With PET-OMAD-S (machine-learned potential), we obtain for Cd2Zn in I4/mmm an elastic stiffness c11 of 64.89 GPa, an elastic stiffness c12 of 77.88 GPa, an elastic stiffness c13 of 45.13 GPa, an elastic stiffness c33 of 97.09 GPa and an elastic stiffness c44 of -7.14 GPa.
Calculations on monoclinic Al4P3As in Cm with PBE yield a reciprocal of the direction-averaged inverse hole effective mass of 0.317 m_e.
Calculations on InGaSe2 in I222 (+1.5% biaxial strain in the (001) plane) with PBE (remark: doubtful: the gap is so narrow that the bands may be crossed or inverted) yield a computed VBM–CBM gap of 0.1 eV.
Calculations on ZrTiO4 in Cm (+2.4% biaxial strain in the (010) plane) with AM05 yield a computed lowest direct bandgap of 3.029 eV. Measurements on unstrained ZrTiO4 (alloy, Pbcn) find a band gap of 3.65 eV (diffuse reflectance at room temperature).